We ran r2SCAN meta-GGA on LiZrIrSn [F-43m, No. 216] and found that its density is 10.09 g/cc, its average nearest-neighbor distance is 2.797 angstrom, its a-axis length is 6.459 angstrom and its mean bond length between the Zr site and its 8 nearest neighbours is 2.797 angstrom.

We ran r2SCAN meta-GGA on delta-Ni2Al3 [P-3m1] and found that its density is 4.874 g/cc, its average nearest-neighbor distance is 2.422 angstrom, its a-axis length is 3.999 angstrom, its c-axis lattice parameter is 4.879 angstrom and its mean bond length between the Ni site and its 11 nearest neighbours is 2.529 angstrom. In experiments on it, the density is 4.9 g/cm³ and a = 4.036, c = 4.897 Å (D5_13).

We ran r2SCAN meta-GGA on ScZrCdZn [P4mm] and found that its density is 6.530 g/cc, its average nearest-neighbor distance is 2.910 angstrom, its a-axis length is 3.320 angstrom, its c-axis lattice parameter is 7.245 angstrom and its mean bond length between the Cd site and its 14 nearest neighbours is 3.212 angstrom.

We ran r2SCAN meta-GGA on GeSi3 [P-6m2] and found that its density is 3.144 g/cc, its average nearest-neighbor distance is 2.369 angstrom, its a-axis length is 3.868 angstrom, its c-axis lattice parameter is 12.79 angstrom and its mean bond length between the Ge site and its 4 nearest neighbours is 2.391 angstrom.

We ran r2SCAN meta-GGA on Y2GaGe [Amm2, No. 38] and found that its density is 5.721 g/cc, its average nearest-neighbor distance is 2.814 angstrom, its a-axis length is 3.987 angstrom, its unit-cell edge length b is 4.326 angstrom, its c-axis lattice parameter is 10.77 angstrom and its mean bond length between the Y site and its 7 nearest neighbours is 3.069 angstrom.

When TiSSe [R-3m] is calculated with r2SCAN+D3(BJ), the density is 4.242 g/cc, the average nearest-neighbor distance is 2.455 angstrom, the a-axis length is 3.462 angstrom, the c-axis lattice parameter is 35.95 angstrom and the mean bond length between the Ti site and its 6 nearest neighbours is 2.481 angstrom.

When MgMoN2 [P6_3/mmc, No. 194] is calculated with r2SCAN meta-GGA, the density is 6.382 g/cc, the average nearest-neighbor distance is 2.126 angstrom, the a-axis length is 2.909 angstrom, the c-axis lattice parameter is 10.53 angstrom and the mean bond length between the Mg site and its 6 nearest neighbours is 2.150 angstrom. Measurements on it find a = 2.924 Å (powder XRD).

When AlAu [Cm] is calculated with r2SCAN meta-GGA, the density is 11.22 g/cc, the average nearest-neighbor distance is 2.611 angstrom, the a-axis length is 9.602 angstrom, the unit-cell edge length b is 3.234 angstrom, the c-axis lattice parameter is 6.651 angstrom and the cell angle beta (conventional cell) is 105.8 deg. Measurements on AlAu (distorted MnP (B31) type, P21/m) find a density of 11 g/cm³ (X-ray density, Guinier X-ray diffraction).

We ran r2SCAN meta-GGA on LaAgSSe [R-3m, No. 166] and found that its density is 5.797 g/cc, its average nearest-neighbor distance is 2.763 angstrom, its a-axis length is 4.597 angstrom, its c-axis lattice parameter is 33.60 angstrom and its mean bond length between the La site and its 7 nearest neighbours is 3.009 angstrom.

We ran r2SCAN meta-GGA on VNb3 [Fm-3m, No. 225] and found that its density is 8.111 g/cc, its average nearest-neighbor distance is 2.799 angstrom, its a-axis length is 6.463 angstrom and its mean bond length between the V site and its 8 nearest neighbours is 2.799 angstrom.

We ran r2SCAN meta-GGA on MgZn4Te4Se [I-4, No. 82] and found that its density is 5.141 g/cc, its average nearest-neighbor distance is 2.580 angstrom, its a-axis length is 9.630 angstrom, its c-axis lattice parameter is 6.096 angstrom, its average distance from Se to its 4 nearest neighbors is 2.489 angstrom and its average distance from Te to its 4 nearest neighbors is 2.680 angstrom.

When Sr4Au4InAg3 [P1, No. 1] is calculated with DFT (PBEsol), the density is 8.891 g/cc, the average nearest-neighbor distance is 2.918 angstrom, the a-axis length is 5.954 angstrom, the unit-cell edge length b is 6.171 angstrom, the c-axis lattice parameter is 8.939 angstrom and the average distance from Ag to its 10 nearest neighbors is 3.164 angstrom.

We ran r2SCAN meta-GGA on NbSiC2 [R3m, No. 160] and found that its density is 4.897 g/cc, its average nearest-neighbor distance is 1.960 angstrom, its a-axis length is 3.201 angstrom, its c-axis lattice parameter is 16.62 angstrom and its mean bond length between the Nb site and its 4 nearest neighbours is 2.082 angstrom.

When Cu2CdGeS2Te2 [Fmm2, No. 42] is calculated with r2SCAN meta-GGA, the density is 5.470 g/cc, the average nearest-neighbor distance is 2.416 angstrom, the a-axis length is 8.240 angstrom, the unit-cell edge length b is 8.285 angstrom, the c-axis lattice parameter is 11.23 angstrom and the average distance from S to its 4 nearest neighbors is 2.393 angstrom.

We ran HSE06 hybrid DFT on SrPbTi2SnO8 [Cm, No. 8] and found that its density is 5.764 g/cc, its average nearest-neighbor distance is 2.024 angstrom, its a-axis length is 12.08 angstrom, its unit-cell edge length b is 6.090 angstrom, its c-axis lattice parameter is 5.332 angstrom and its cell angle beta (conventional cell) is 110.6 deg.

We ran HSE06 hybrid DFT on Na2YBiTe3Se [Pm] and found that its density is 5.418 g/cc, its average nearest-neighbor distance is 3.022 angstrom, its a-axis length is 7.628 angstrom, its unit-cell edge length b is 4.351 angstrom, its c-axis lattice parameter is 7.857 angstrom and its cell angle beta (conventional cell) is 108.8 deg.